Q: What does r²SCAN give for CaAu2Se2 (P-3m1, trigonal)?
A: The density is 8.028 g/cm³, the mean distance to the nearest neighbour is 2.673 Å, the lattice constant a is 4.415 Å and the mean distance from the Au site to its 7 nearest neighbours is 2.969 Å.

As measured, ZnV2O4 (Fd-3m) has a volume of 10.62 Å³/atom (diffraction).
Q: What does MACE-MPA-0 (machine-learned potential) give for tetragonal ZnV2O4?
A: The volume is 11 Å³ per atom.

Task: estimate the r²SCAN result for La2Al (Pnma, orthorhombic).
Answer: energy of formation -0.3 eV per atom

Task: estimate the BEEF-vdW result for Nb5MnIr4 (P4/mmm, tetragonal).
Answer: computed band gap 0.0 eV

Q: What does SevenNet-0+D3(BJ) (machine-learned potential) give for W2SSe2Te (P3m1) (-0.8% biaxial strain in the (0001) plane)?
A: The energy relative to the unstrained cell is 1.658 meV/atom and the mean in-plane stress, positive in tension is -1.655 GPa.

Q: What does r²SCAN give for ordered LaNiSn0.5Si0.5As (P4mm, tetragonal) (under biaxial strain of +1% in the (001) plane)?
A: The density of states within about 0.2 eV of the Fermi level is 0.575 states/eV per atom, the energy relative to the unstrained cell is 2.115 meV/atom and the mean in-plane stress, positive in tension is 1.489 GPa.

Experimentally, USbTe (tetragonal P4/nmm) has an ordered moment of 1.93 μB (single crystal, for U, magnetization).
Q: What does HSE06 give for USbTe (I4/mmm, tetragonal)?
A: The density of states within about 0.2 eV of the Fermi level is 0.343 states/eV per atom, the spin polarisation near the Fermi level is 58.08 % and the largest spin moment on one atom is 2.609 μB.

When PdSe2 (Pbca) is measured, the volume is 21.20 Å³/atom (diffraction).
Q: What does r²SCAN+rVV10 give for 1T-PdSe2 (P-3m1)?
A: The volume is 20 Å³ per atom.

Task: estimate the PBEsol result for IrCu (Pm-3m, cubic).
Answer: energy of formation 0.3 eV per atom

Q: What does CHGNet 0.3.0 (machine-learned potential) give for MgNi2TaO6 (R3, rhombohedral)?
A: The lowest optical phonon at the zone centre (negative if imaginary) is 105.3 cm⁻¹.

Task: estimate the LDA result for pyrite-type SiN2 ((001) in-plane biaxial strain of +2.4%, no out-of-plane cell relaxation).
Answer: mean electron mass 0.66 electron masses

Task: estimate the r²SCAN result for Y6Al2O (Fm-3m, cubic).
Answer: density of states within about 0.2 eV of the Fermi level 0.862 states/eV per atom, shear modulus (Hill average) 39.91 GPa, Young's modulus (Hill average) 99.54 GPa, elastic constant C11 107.6 GPa, elastic constant C12 44.49 GPa and elastic constant C44 46.69 GPa

Task: estimate the GFN1-xTB (tight binding) result for ordered Ga0.6Al0.4P0.8As0.2 (R3m, rhombohedral).
Answer: volume 22 Å³ per atom

Task: estimate the r²SCAN result for Sc4AgGa2In (R-3m, rhombohedral).
Answer: volume 20 Å³ per atom

Experimentally, VO2 (P21/c) has a band gap of 0.6 eV.
Task: estimate the PBEsol+DMFT result for VO2 (Pa-3, cubic).
Answer: computed band gap 0.0 eV

Q: What does HSE06 give for Mn3CdO4 (R-3m, rhombohedral)?
A: The hole mass (harmonic mean over directions) is 0.914 m_e and the largest spin moment on one atom is 4.285 μB.

Task: estimate the PET-OMat-S (machine-learned potential) result for Cu7Fe (I4/mmm, tetragonal).
Answer: energy of formation 0.1 eV per atom

Task: estimate the PBEsol result for Tl2GeSe3 (P-1, triclinic).
Answer: volume 28 Å³ per atom

Q: What does r²SCAN give for MnCd7SeTe7 (Pmm2)?
A: The net moment is 0.3 μB per atom.

Q: What does MACE-MPA-0+D3(BJ) (machine-learned potential) give for SiSe2 (P-3m1, trigonal) (uniaxial [11-20] strain of -1%)?
A: The energy relative to the unstrained cell is 0.861 meV/atom and the uniaxial stress, positive in tension is -1.345 GPa.

Q: What does PBEsol give for VMoF6 (R-3)?
A: The volume is 13 Å³ per atom.

Q: What does PBEsol give for PdCuAsO (P4/nmm, tetragonal)?
A: The density of states within about 0.2 eV of the Fermi level is 0.520 states/eV per atom.

Q: What does SevenNet-l3i5 (machine-learned potential) give for ZnIn2S2TeSe (P1)?
A: The energy of formation is -0.6 eV per atom.

Task: estimate the PET-OMat-S (machine-learned potential) result for Ta5Mo2 (R-3m, rhombohedral).
Answer: shear modulus (Hill average) 51.08 GPa, Young's modulus (Hill average) 141.5 GPa, elastic constant C11 264.1 GPa, elastic constant C12 172.6 GPa, elastic constant C13 171.0 GPa and elastic constant C33 286.0 GPa